Calculated properties

CrCoAs (#189) (spin-restricted) was studied in r²SCAN, where its mean atomic volume equals 12.0 A^3/atom.
Within r²SCAN, NaTl₂Bi (#216) is found to have a mean atomic volume of 30.4 A^3/atom.
Fe₃VO₆ (#148) was studied in r2SCAN+U, where its mean atomic volume equals 10.1 A^3/atom.
Within r²SCAN, ReF₄ (#12) (spin-restricted) is found to have a mean atomic volume of 15.9 A^3/atom.
Within r2SCAN+U, FeGe₂TaO₈ (#6) is found to have a mean atomic volume of 10.3 A^3/atom.
Within r²SCAN, Cr₅BeB₄ (#83) is found to have a mean atomic volume of 8.5 A^3/atom.
Li₄PdSe₂S (#12) was studied in optB86b-vdW, where its mean atomic volume equals 17.5 A^3/atom.
ScTi₃CN₃ (#221) was studied in r²SCAN, where its mean atomic volume equals 10.0 A^3/atom.
Within r2SCANh, NaBaLa3O6 (R-3c) is found to have a mean atomic volume of 15.6 A^3/atom.
Within r²SCAN, KCN (#11) is found to have a mean atomic volume of 19.4 A^3/atom.
Mg₂SnSe₄ (#82) was studied in HSEsol, where its mean atomic volume equals 27.2 A^3/atom.
Within r²SCAN, SrBeAsF (#129) is found to have a mean atomic volume of 17.3 A^3/atom.
Within r²SCAN, ThFe₁₂ (#65) is found to have a mean atomic volume of 14.0 A^3/atom.
Within PBE, Na3CrO4(O2)2 (P2) is found to have a mean atomic volume of 16.6 A^3/atom.
Within r2SCAN+U, LiAlVO₄ (#74) is found to have a mean atomic volume of 9.6 A^3/atom.
Ni₂BeSi (#74) was studied in r²SCAN, where its mean atomic volume equals 9.8 A^3/atom.
Within r2SCAN+rVV10, RbBiMgPdO₆ (#182) is found to have a mean atomic volume of 16.8 A^3/atom.
Within optB86b-vdW, AuPS₄ (#2) is found to have a mean atomic volume of 25.3 A^3/atom. Experimentally, it has a volume of 26.50 Å³/atom (diffraction).
NaCdCl3 (R-3) (no spin) was studied in r2SCAN+rVV10, where its mean atomic volume equals 24.2 A^3/atom.
CaMn₃O₆ (#146) was studied in r2SCAN+U, where its mean atomic volume equals 10.8 A^3/atom. As measured, CaMn3O6 (P21/c) has a volume of 10.85 Å³/atom (diffraction).
Mg₃GeSe₄ (#139) was studied in r2SCAN+rVV10, where its mean atomic volume equals 20.8 A^3/atom.
RbScOF2 (I4/mmm) was studied in PBE, where its mean atomic volume equals 15.3 A^3/atom.
Within PBE, Dy₂Rh₂Sn (#127) is found to have a mean atomic volume of 21.2 A^3/atom.
Within r2SCAN+U, CaMn2O8 (P-3m1) is found to have a mean atomic volume of 14.9 A^3/atom.